DFT results

Experimentally, AlLiO2 (P41212) has a formation enthalpy of -1190 kJ/mol (298 K, Kubaschewski's thermochemical tables). When AlLiO2 (P3m1) is calculated with LDA (remark: doubtful: it includes the strain energy of another functional's geometry), the ΔEf is -3.05 eV/atom.
We ran PBEsol+DMFT on ZnCo2Y3 (P4/mmm) and found that its largest paramagnetic-state d-shell local moment at long times is 0.516 Bohr magnetons, its maximum equal-time d-shell moment is 1.530 Bohr magnetons and its ratio of the quasiparticle effective mass to the band mass is 1.933.
We ran GGA-PBEsol on Rb2HSeI (P21/m) and found that its hole effective mass (harmonic mean over directions) is 1.424 m0, its Hill shear modulus is 4.73 GPa, its Young's modulus (Voigt–Reuss–Hill average) is 12.41 GPa, its Hill-averaged Poisson ratio is 0.311 and its aggregate compressional wave velocity VP is 2.228 km/s.
We ran GGA-PBEsol on LiNaTeO4 (I-4) and found that its cell volume per atom is 16.4 A^3/atom.
When BeCuAgGeS4 (I-4) is calculated with HSE, the calculated bandgap is 1.71 eV.
We ran GGA-PBEsol on GaAlZn4Y6 (C2/m) and found that its ΔEf is -0.42 eV/atom.
When LuSeF (P-6m2) is calculated with GGA-PBEsol, the calculated bandgap is 1.52 eV.
When Sn2ZnCoO6 (R3) is calculated with MACE-MPA-0 (machine-learned potential), the cell volume per atom is 11.9 A^3/atom.
When Na2Rb2SeTe (P4mm) is calculated with HSE, the density is 3.405 g/cm³, the mean NN distance is 3.212 Å, the lattice parameter a is 5.028 Å, the c-axis lattice parameter is 8.167 Å and the average distance from the Rb site to its 9 nearest neighbors is 3.745 Å.
When RaPbSO6 (P312) is calculated with HSE, the cell volume per atom is 15.0 A^3/atom.
When ScBa2O3 (Immm) (under uniaxial strain of -0.75% in the [001] direction) is calculated with GGA-PBEsol, the lowest zone-center optical phonon frequency (negative if imaginary) is 85.29 1/cm.
We ran r²SCAN on AlSc2P (Cmcm) and found that its cell volume per atom is 19.9 A^3/atom.